When zirconium silicate (F-43m, cubic) is calculated with PBE+U, the volume per atom is 23.7 Å³/atom. When ZrSiO4 (I41/amd) is measured, the volume is 10.91 Å³/atom (diffraction). When B2NP (R3m, rhombohedral) is calculated with PBEsol (remark: without LO-TO splitting), the highest optical phonon frequency at Γ is 988 cm⁻¹. When Cd8S5Se3 (Pm) (+1% uniaxial strain along [001], other dimensions held) is calculated with LDA, the mean NN distance is 2.528 angstrom, the smallest first-neighbour distance of selenium is 2.595 angstrom and the maximum distance from Se to its first-shell neighbors is 2.621 angstrom. When Ta5CN4 (R-3m) is calculated with LAK, the average DOS within approximately ±0.2 eV of the Fermi level is 0.350 states/eV per atom. We ran PBE on germanium and found that its B0 is 60 GPa. Experiment gives it a bulk modulus of 77.2 GPa (isothermal). We ran PBEsol on C2NbSc (P4/mmm, tetragonal) and found that its lowest ω_opt(Γ) (< 0 if imaginary) is 221.6 cm⁻¹. When chromium vanadate (Cmmm, orthorhombic) (P2/m before relaxation) is calculated with rSCAN, the average DOS within approximately ±0.2 eV of the Fermi level is 0.334 states/eV per atom, the degree of spin polarisation around EF is 100 % and the highest spin moment of any atom is 2.494 μ_B. In experiments on CrVO4 (Cmcm), the ordered moment is 2.1 μB (for Cr, 4.2 K). When scandium aluminate (I4/mcm, tetragonal) is calculated with MACE-MPA-0 (machine-learned potential) (remark: without LO-TO splitting), the highest optical phonon frequency at Γ is 888 cm⁻¹. We ran PBEsol on GaAlSb2 (P3m1) and found that its Voigt–Reuss–Hill shear modulus is 29.03 GPa, its E_Hill is 73.57 GPa, its c11 is 95.89 GPa, its c12 is 35.02 GPa, its c13 is 25.05 GPa and its c33 is 111.9 GPa. We ran MACE-MPA-0+D3(BJ) (machine-learned potential) on lanthanum yttrium oxide (P3m1, trigonal) (biaxially strained by +4.5% in the (10-10) plane) and found that its volume per atom is 15.5 Å³/atom. When cubic spinel cadmium chromite (FM state) is calculated with LDA, the calculated energy gap is 0.55 eV. We ran PBE on goethite (FeHO2) (under uniaxial strain of +0.5% in the [100] direction) and found that its hole eff. mass (directional harmonic avg.) is 1.450 m0, its highest spin moment of any atom is 3.402 μ_B, its E(ε) − E(0) is 0.077 meV/atom and its longitudinal stress in uniaxial tension (+) or compression (−) is 0.750 GPa. As measured, unstrained FeHO2 (α (goethite), Pnma) has an ordered moment of 4 μB (for Fe). We ran PBEsol on NbSi4TiV2 (Pmmm, orthorhombic) and found that its average DOS within approximately ±0.2 eV of the Fermi level is 0.670 states/eV per atom. We ran optB88-vdW on N4Nb2TiZr (R3m, rhombohedral) (remark: doubtful: it includes the strain energy of another functional's geometry) and found that its heat of formation is -1.55 eV atom⁻¹. We ran LDA on Ga4S3Te3 (C2/m, monoclinic) and found that its calculated energy gap is 0.00 eV. We ran PBEsol on BBe2F2KO3 (R32, rhombohedral) (under uniaxial strain of -1.6% in the [11-20] direction) and found that its E(ε) − E(0) is 1.978 meV/atom and its longitudinal stress in uniaxial tension (+) or compression (−) is -3.194 GPa.